| Crystal | Symmetry | Case | Functional | Remark | Result | experimental value |
|---|---|---|---|---|---|---|
| W3MoS8 | Pmm2 | neutral Li interstitial, 24-atom cell | PBE+D3(BJ) | - | greatest distance moved by any host atom 0.078 Å | - |
| tetragonal AgZnPt₂ | P4/mmm | - | DFT-PBE | - | electronic density of states near the Fermi level (within about 0.4 eV) 0.462 states/eV per atom | - |
| ZrSi2N4 | Pm | - | DFT-PBEsol | - | volume 12 Å^3/atom | - |
| (10-10) trigonal ordered Sn₀.₂₅Ge₀.₇₅ surface | P-3m1 | H-capped slab of thickness 7.2 Å | DFT-PBEsol | - | EA 3.8 eV | - |
| monoclinic Al₃Rh₂Ir | C2/m | - | DFT-PBE | doubtful: it includes the strain energy of another functional's geometry | enthalpy of formation -1.0 eV per atom | - |
| (110) cubic CsI surface | Fm-3m | d_slab = 16.7 Å | HSE06@PBE | - | theoretical VBM–CBM gap 4.3 eV | bulk CsI (phase not stated): band gap 6.2 eV (Tl-activated, approximate) |
| NiO | Fm-3m | (110) surface, 8.6 Å film | optB86b-vdW | doubtful: it includes the strain energy of another functional's geometry | surface energy 1.1 J/m2 | - |
| (001) anatase-type ZrO₂ surface | I4₁/amd | d_slab = 5.4 Å | DFT-PBE | - | EA 2.4 eV | ZrO2 (phase not stated): electron affinity 2.5 eV |
| tetragonal Al₂GaYN₄ | P-42m | neutral yttrium monovacancy, periodic cell with 32 atoms | DFT-PBE | - | net μ_spin per cell 3.001 Bohr magnetons; largest single-site spin moment (m_max) 0.440 Bohr magnetons | - |
| rhombohedral YLaGeI₂ | R3m | - | PBE+D3(BJ) | - | volume 34 Å^3/atom | - |
| rhombohedral Al₂YLaO₆ | R32 | - | revPBE | - | CBM effective mass 1.44 m_0 | - |
| rhombohedral Zn₂MgO₃ | R3 | substitutional tin impurity at the zinc site (site 2 of 2), site fraction 1/8 | DFT (r2SCAN) | - | theoretical max. energy gap near EF 1.632 eV; theoretical electronic gap between occupied and empty levels 1.632 eV | Zn2MgO3 (alloy, P63mc): band gap 3.99 eV (film, optical transmission) |